Within GW (G0W0@r2SCAN), ZnO (R3m, rhombohedral) is found to have a theoretical minimum vertical gap between the valence and conduction bands of 3.02 eV, a bandgap calculated with spin–orbit coupling (SOC) of 2.99 eV and a theoretical lowest direct energy gap with spin–orbit effects of 2.99 eV. Measurements on ZnO (P63mc) find a band gap of 3.37 eV (powder, 10 K, photoluminescence). Measurements on ZnO (phase not stated) find a band gap of 3.2 eV (near room temperature). LaO₃ (Cmcm, orthorhombic) was studied in HSE06, where its theoretical minimum vertical gap between the valence and conduction bands equals 1.95 eV. Within G0W0@r2SCAN, plus r2SCAN's shift by spin-orbit coupling, Ag₅CsTe₃ (P4₂/mnm, tetragonal) (structure from r2SCAN with the rVV10 vdW correction) is found to have a theoretical minimum vertical gap between the valence and conduction bands of 0.47 eV. Within HSE06, Ba2BiF8 (Imm2) is found to have a theoretical minimum vertical gap between the valence and conduction bands of 1.57 eV. IrLi₂O₃ (P-1, triclinic) was studied in HSE06, where its theoretical minimum vertical gap between the valence and conduction bands equals 1.62 eV, its bandgap calculated with spin–orbit coupling (SOC) equals 1.51 eV and its theoretical lowest direct energy gap with spin–orbit effects equals 1.54 eV. In the lab, IrLi2O3 (C2/m) shows a band gap of 0.34 eV (optical conductivity onset). Within evGW0, LaVO4 (P21/c) (on the r2SCAN structure) is found to have a theoretical minimum vertical gap between the valence and conduction bands of 6.11 eV. Within HSE06, Rb2BiF6 (P21/c) is found to have a theoretical minimum vertical gap between the valence and conduction bands of 1.54 eV and a bandgap calculated with spin–orbit coupling (SOC) of 1.51 eV. Within GW (G0W0@r2SCAN), Ag2HgGeS4 (I-42m) is found to have a theoretical minimum vertical gap between the valence and conduction bands of 1.33 eV, a bandgap calculated with spin–orbit coupling (SOC) of 1.31 eV and a theoretical lowest direct energy gap with spin–orbit effects of 1.31 eV. Within GW (G0W0@r2SCAN), LuCsS₂ (R-3m, rhombohedral) is found to have a theoretical minimum vertical gap between the valence and conduction bands of 4.45 eV, a bandgap calculated with spin–orbit coupling (SOC) of 3.63 eV and a theoretical lowest direct energy gap with spin–orbit effects of 4.40 eV. Within GW (G0W0@r2SCAN), Mo₂Ag₂O₇ (P-1, triclinic) is found to have a theoretical minimum vertical gap between the valence and conduction bands of 3.48 eV, a bandgap calculated with spin–orbit coupling (SOC) of 3.39 eV and a theoretical lowest direct energy gap with spin–orbit effects of 3.44 eV. As measured, Mo2Ag2O7 (P-1) has a smallest direct gap of 2.71 eV (diffuse reflectance) and a band gap of 2.63 eV (diffuse reflectance). Within G0W0@HSE06, kesterite ZnCu₂GeS₄ (r²SCAN-relaxed geometry) is found to have a theoretical minimum vertical gap between the valence and conduction bands of 2.25 eV. As measured, ZnCu2GeS4 (I-4) has a band gap of 2.25 eV (single crystal, spectroscopic ellipsometry at room temperature). Within r2SCAN+U, Cu₂BiF₆ (P-1, triclinic) is found to have a theoretical minimum vertical gap between the valence and conduction bands of 0.42 eV and a bandgap calculated with spin–orbit coupling (SOC) of 0.38 eV.